Benchmark for X2-Y2SiO5 (C2/c)

Volume: expt.: 13.83 Å³/atom (diffraction) | calculated: SevenNet-l3i5 (machine-learned potential) 13.9 Å³/atom; LDA 12.78 Å³/atom; r2SCAN+D3 13.24 Å³/atom; r2SCAN+D4 13.28 Å³/atom; HSE06 13.45 Å³/atom; B3LYP 13.82 Å³/atom; PBE0 13.44 Å³/atom; PET-MAD-S 1.6 (machine-learned potential) 13.4 Å³/atom; RPBE 14.2 Å³/atom; r2SCANh 13.34 Å³/atom; r2SCAN 13.41 Å³/atom; r2SCAN0 13.25 Å³/atom; PBEsol 13.24 Å³/atom; PBE 13.77 Å³/atom
Highest zone-center phonon (calculated without LO-TO splitting): expt.: 970.5 cm⁻¹ (infrared generalized ellipsometry) | calculated: HSE06 998 cm⁻¹; r2SCAN 994 cm⁻¹
Young's modulus: expt.: 123 GPa (X2, ceramic) | calculated: r2SCAN+rVV10 155 GPa; r2SCAN 155 GPa